DFT results

Cu2AgAlS4 (I-42m); PBEsol; ρ_calc 4.327 g/cm^3; average nearest-neighbor distance ⟨d_NN⟩ 2.278 Å; a 5.365 Å; cell parameter along the c axis 10.40 Å; avg. NN distance at the Cu site (4 neighbors) 2.253 Å
BaPt4Cd (F-43m); r2SCAN; ρ_calc 14.56 g/cm^3; average nearest-neighbor distance ⟨d_NN⟩ 2.894 Å; a 7.774 Å; avg. NN distance at the Cd site (16 neighbors) 3.257 Å
CaF2 (Fm-3m), started as Immm; r2SCAN; ρ_calc 3.201 g/cm^3; average nearest-neighbor distance ⟨d_NN⟩ 2.361 Å; a 5.451 Å; shortest interatomic distance involving Ca 2.361 Å [measured: density = 3.18 g/cm³ (CaF2 type), a = 5.45 Å]
ordered Ag₂In₀.₅Ga₀.₅O₄ (I4̄); r2SCAN; ρ_calc 7.535 g/cm^3; average nearest-neighbor distance ⟨d_NN⟩ 2.028 Å; a 5.636 Å; cell parameter along the c axis 10.32 Å; In–neighbour distance averaged over the 8 closest atoms 2.367 Å; Ga–neighbour distance averaged over the 8 closest atoms 2.265 Å
ordered Ta₁.₅Nb₁.₅Ru (I4mm); r2SCAN; ρ_calc 12.61 g/cm^3; average nearest-neighbor distance ⟨d_NN⟩ 2.780 Å; a 4.539 Å; cell parameter along the c axis 13.08 Å; Ta–neighbour distance averaged over the 8 closest atoms 2.815 Å; Nb–neighbour distance averaged over the 8 closest atoms 2.798 Å
Ge3PbC4 (Pm); PBEsol; ρ_calc 6.684 g/cm^3; average nearest-neighbor distance ⟨d_NN⟩ 1.858 Å; a 4.785 Å; b 2.855 Å; cell parameter along the c axis 8.703 Å; β angle of the conventional unit cell 98.64 °
Bi₂Ge₂O₇ (C2/m); HSE06; ρ_calc 6.821 g/cm^3; average nearest-neighbor distance ⟨d_NN⟩ 1.846 Å; a 7.284 Å; b 9.312 Å; cell parameter along the c axis 4.925 Å; β angle of the conventional unit cell 100.2 °
WNi₃Ga₂ (P4/mmm); r2SCAN; ρ_calc 11.27 g/cm^3; average nearest-neighbor distance ⟨d_NN⟩ 2.511 Å; a 2.739 Å; cell parameter along the c axis 9.805 Å; avg. NN distance at the Ga site (12 neighbors) 2.573 Å
Lu2NiZn (Fm-3m); r2SCAN; ρ_calc 10.33 g/cm^3; average nearest-neighbor distance ⟨d_NN⟩ 2.914 Å; a 6.729 Å; avg. NN distance at the Lu site (8 neighbors) 2.914 Å
ScAsO₃ (R3m); r2SCAN; ρ_calc 3.837 g/cm^3; average nearest-neighbor distance ⟨d_NN⟩ 1.850 Å; a 5.748 Å; cell parameter along the c axis 7.619 Å; avg. NN distance at the Sc site (6 neighbors) 2.141 Å
Pt6Al2B (Fm-3m); r2SCAN; ρ_calc 15.84 g/cm^3; average nearest-neighbor distance ⟨d_NN⟩ 2.232 Å; a 8.032 Å; average distance from the Pt site to its first coordination shell 2.059 Å
ordered Mg₀.₂Cd₀.₄Hg₀.₄Te (Imm2); r2SCAN; ρ_calc 6.102 g/cm^3; average nearest-neighbor distance ⟨d_NN⟩ 2.828 Å; a 4.642 Å; b 4.643 Å; cell parameter along the c axis 32.53 Å; avg. NN distance at the Te site (4 neighbors) 2.835 Å
LiSc₂AuO₂Te₂ (P4̄m2); r2SCAN; ρ_calc 6.737 g/cm^3; average nearest-neighbor distance ⟨d_NN⟩ 2.450 Å; a 3.846 Å; cell parameter along the c axis 9.683 Å; avg. NN distance at the Sc site (4 neighbors) 2.135 Å
LaYIn₂S₆ (Pmn2₁); r2SCAN; ρ_calc 4.719 g/cm^3; average nearest-neighbor distance ⟨d_NN⟩ 2.628 Å; a 9.648 Å; b 7.206 Å; cell parameter along the c axis 6.578 Å; Y–neighbour distance averaged over the 6 closest atoms 2.809 Å
ZnPbSn₂S₂Se₂ (P2/m); r2SCAN; ρ_calc 6.121 g/cm^3; average nearest-neighbor distance ⟨d_NN⟩ 2.702 Å; a 6.964 Å; b 4.203 Å; cell parameter along the c axis 7.091 Å; β angle of the conventional unit cell 106.9 °
BaPdO3 (Pm-3m); r2SCAN; ρ_calc 7.279 g/cm^3; average nearest-neighbor distance ⟨d_NN⟩ 2.194 Å; a 4.053 Å; shortest interatomic distance involving Pd 2.026 Å
CuAl₇ (P4/mmm); r2SCAN; ρ_calc 3.429 g/cm^3; average nearest-neighbor distance ⟨d_NN⟩ 2.749 Å; a 3.944 Å; cell parameter along the c axis 7.856 Å; avg. NN distance at the Cu site (12 neighbors) 2.753 Å
Pt6AuSb (Fm-3m); r2SCAN; ρ_calc 19.12 g/cm^3; average nearest-neighbor distance ⟨d_NN⟩ 2.838 Å; a 8.028 Å; avg. NN distance at the Au site (12 neighbors) 2.838 Å
InAl₆N₇ (R3m); PBEsol; ρ_calc 3.988 g/cm^3; average nearest-neighbor distance ⟨d_NN⟩ 1.902 Å; a 3.150 Å; cell parameter along the c axis 54.47 Å; avg. NN distance at the N site (4 neighbors) 1.937 Å
Heusler ScPd₂Sn (Fm3̄m); r2SCAN; ρ_calc 8.945 g/cm^3; average nearest-neighbor distance ⟨d_NN⟩ 2.831 Å; a 6.539 Å; avg. NN distance at the Pd site (12 neighbors) 2.977 Å [measured: a = 6.502 Å (polycrystal, powder X-ray diffraction)]
La2Ag6AlGa3 (P-6m2); PBEsol; ρ_calc 8.143 g/cm^3; average nearest-neighbor distance ⟨d_NN⟩ 2.773 Å; a 5.684 Å; cell parameter along the c axis 8.464 Å; avg. NN distance at the La site (18 neighbors) 3.456 Å
Y₂Rh₆BC (Fm3̄m); PBEsol; ρ_calc 9.599 g/cm^3; average nearest-neighbor distance ⟨d_NN⟩ 2.224 Å; a 8.272 Å; avg. NN distance at the Y site (12 neighbors) 2.925 Å
Pb₂Se₃ (R3̄m); r²SCAN+rVV10; ρ_calc 7.897 g/cm^3; average nearest-neighbor distance ⟨d_NN⟩ 2.896 Å; a 4.165 Å; cell parameter along the c axis 27.35 Å; avg. NN distance at the Pb site (6 neighbors) 2.956 Å
Cu₂IrAg (P4/mmm); r2SCAN; ρ_calc 13.16 g/cm^3; average nearest-neighbor distance ⟨d_NN⟩ 2.602 Å; a 4.390 Å; cell parameter along the c axis 2.796 Å; avg. NN distance at the Ag site (12 neighbors) 2.718 Å